When LiMgH3 [R3c] is calculated with HISS, the calculated E_g is 5.8 eV.
We ran DFT-PBEsol on tetragonal Cs2KOBr [P4/mmm, No. 123] and found that its E_f is -1.4 eV/atom.
When orthorhombic AuPt [Pmmn, No. 59] is calculated with DFT (LDA), the volume per atom is 16 Å3/atom.
When rhombohedral BaB2HfO6 [R-3, No. 148] is calculated with LAK, the calculated E_g is 5.5 eV.
We ran DFT-PBEsol on monoclinic Ge5Si3 [Pm, No. 6] (+3.6% biaxial strain in the (001) plane) and found that its lowest zone-centre optic mode frequency (negative when imaginary) is 63.09 cm-1.
We ran DFT-HSE06 on Li2CdSiSe4 [I-4] (-2.4% uniaxial strain along [100]) and found that its lowest zone-centre optic mode frequency (negative when imaginary) is 60.15 cm-1.
We ran DFT-PBEsol on Ta3AgAu2 [C2/m] and found that its electronic DOS in a window of about ±0.4 eV centered on the Fermi energy is 0.789 states/eV per atom, its G_Hill is 75.96 GPa, its Hill-averaged Young's modulus is 202.9 GPa, its maximum zone-centre phonon frequency ω_max of the modelled cell is 170.9 cm-1, its mixing enthalpy with respect to P4/mmm TaAu and P4/mmm TaAg is -12.31 meV/atom and its Poisson's ratio from the Hill-averaged bulk and shear moduli is 0.336.
We ran rVV10 on trigonal Zr3SSeTe4 [P3m1, No. 156] (-2% biaxial strain in the (0001) plane) and found that its electronic DOS in a window of about ±0.2 eV centered on the Fermi energy is 0.306 states/eV per atom, its strain energy per atom is 6.797 meV/atom and its average in-plane stress (tensile positive) is -1.966 GPa.
When BeMn3S4 [Cm] is calculated with DFT-HSE06, the E_f is -1.1 eV/atom.
When LaSeO [I4/mmm] is calculated with PET-OMAD-S+D3(BJ) (machine-learned potential), the G_Hill is 23.93 GPa, the Hill-averaged Young's modulus is 62.80 GPa, the C11 is 115.7 GPa, the C12 is 53.34 GPa, the C13 is 20.08 GPa and the C33 is 94.02 GPa.
When In2Te5 [I4/m] is calculated with DFT-HSE06, the calculated E_g is 1.7 eV.
When rhombohedral potassium tin tribromide [R3c, No. 161] is calculated with DFT-PBEsol, the θ_D^el is 118.5 K.
We ran DFT-r2SCAN on Y2NiZnSi2 [Pmm2] (at 5 GPa) (remark: without LO-TO splitting) and found that its highest optical phonon frequency at Γ is 395 cm-1.
We ran DFT-r2SCAN on orthorhombic CsK4Cl5 [Immm, No. 71] (on the lattice of CsRb4Cl5) and found that its static dielectric constant κ is 9.
When rhombohedral InAlN2 [R-3m, No. 166] is calculated with PET-OMat-S (machine-learned potential), the κ_l,avg (300 K) is 8.502 W m⁻¹ K⁻¹, the phonon thermal conductivity κ_ph in the plane normal to c at 300 K is 8.337 W m⁻¹ K⁻¹, the phonon thermal conductivity along the c-axis at 300 K is 8.833 W m⁻¹ K⁻¹ and the Tr(κ_L)/3 at 300 K with zero isotopic mass variance is 8.508 W m⁻¹ K⁻¹.
When rhombohedral InAlO3 [R3c, No. 161] is calculated with PET-OMat-S (machine-learned potential), the lowest zone-centre optic mode frequency (negative when imaginary) is 138.8 cm-1, the κ_l,avg (300 K) is 9.239 W m⁻¹ K⁻¹, the phonon thermal conductivity κ_ph in the plane normal to c at 300 K is 9.037 W m⁻¹ K⁻¹, the phonon thermal conductivity along the c-axis at 300 K is 9.643 W m⁻¹ K⁻¹ and the Tr(κ_L)/3 at 300 K with zero isotopic mass variance is 9.247 W m⁻¹ K⁻¹.
When monoclinic HfSnPt2Se8 [P2/m, No. 10] (+2.4% uniaxial strain along [100]) is calculated with DFT (LDA), the volume per atom is 22 Å3/atom.
When SrAgF4 [I4/mcm] is calculated with PET-MAD-S 1.6 (machine-learned potential), the G_Hill is 24.94 GPa, the Hill-averaged Young's modulus is 66.43 GPa, the C11 is 92.96 GPa, the C12 is 49.13 GPa, the C13 is 50.60 GPa and the C33 is 108.4 GPa.
When rhombohedral La2VNiO6 [R-3, No. 148] is calculated with HISS (remark: not the ground state; doubtful), the calculated E_g is 4.0 eV.
When rhombohedral Zn5Pb [R32, No. 155] is calculated with DFT-HSE06, the lowest zone-centre optic mode frequency (negative when imaginary) is 21.34 cm-1.
When tetragonal FrAgCuPo2 [I-4m2, No. 119] is calculated with DFT-HSE06, the E_f is -0.3 eV/atom.
Experimentally, Ca3GeO5 (triclinic, P-1) has a density of 3.55 g/cm³. When cubic Ca3GeO5 [P-43m, No. 215] is calculated with DFT-r2SCAN, the unit-cell edge length a is 5.053 Å, the ρ_calc is 3.511 g/cm³ and the mean nearest-neighbour distance is 2.041 Å.
When monoclinic Pb2Sn2SeSTe2 [Pm, No. 6] is calculated with PET-MAD-S 1.6 (machine-learned potential), the bulk modulus is 27 GPa.
We ran DFT-r2SCAN on rhombohedral Ga3Al2N3P2 [R3m, No. 160] (on the lattice of Ga3Al2N3As2) (remark: without LO-TO splitting) and found that its highest optical phonon frequency at Γ is 684 cm-1.
We ran SevenNet-0 (machine-learned potential) on rhombohedral BaIrH6 [R-3m, No. 166] and found that its volume per atom is 13 Å3/atom.
When tetragonal Ir5Pt3 [P4/mmm, No. 123] is calculated with DFT-HSE06, the lowest zone-centre optic mode frequency (negative when imaginary) is 49.32 cm-1.
Measurements on Ge2N2O (Cmc21) find a volume of 13.68 Å³/atom (diffraction). We ran DFT-r2SCAN on orthorhombic Ge2N2O [Cmc21, No. 36] and found that its volume per atom is 14 Å3/atom.
We ran DD-RSH-CAM on monoclinic Al3GaP2Sb2 [C2, No. 5] and found that its calculated E_g is 1.8 eV.
We ran DFT-PBEsol on tetragonal KAlTe2 [I-42d, No. 122] and found that its calculated direct gap E_g,dir is 2.068 eV.
When Cu2CdSiSeSTe2 [P1] is calculated with DFT-HSE06, the calculated E_g is 1.5 eV.
When Pt4S5Te3 [P3m1] is calculated with DFT (LDA), the E_f is -0.4 eV/atom.
In experiments on unstrained Nb3Rh (Pm-3n), the volume is 16.73 Å³/atom (diffraction). When Nb3Rh [Pm-3n] (-1% uniaxial strain along [110]) is calculated with PET-OMat-S (machine-learned potential), the volume per atom is 17 Å3/atom.